DFT results

Formula	Space group	Functional	Remark	net spin moment [μ_B/atom]	lab value
double perovskite Sr2MnMoO6	P21/c, #14	r²SCAN+U+rVV10	-	0.00	-
Pb2FeOsO6	R3, #146	r²SCAN+rVV10	-	0.20	-
Rh12As7	P-6, #174	DFT (PBE)	-	0.00	-
AuInCl4	C2/c, #15	DFT (r2SCAN)	-	0.00	-
AgVP2Se6	P1	r²SCAN+rVV10	-	0.20	AgVP2Se6 (C2): saturation moment per atom 0.15 μB (isothermal magnetization)
KRu(SO4)2	R-3, #148	DFT (r2SCAN)	the magnetic order is undecided	0.00	-
BaMnS2	Cmcm, #63	r²SCAN+rVV10	-	0.00	-
α-La2S3	-	r²SCAN+D4	-	0.00	-
ordered Sr0.5Ca0.5CO3	R-3, #148	DFT (r2SCAN)	-	0.00	-
NaLa2BiO6	P21/c, #14	DFT (r2SCAN)	-	0.00	-
MnMoTeBr3	Cmc21, #36	r²SCAN+U+rVV10	-	0.00	-
Bi2Si2O7	P-1, #2	DFT (PBE)	-	0.00	-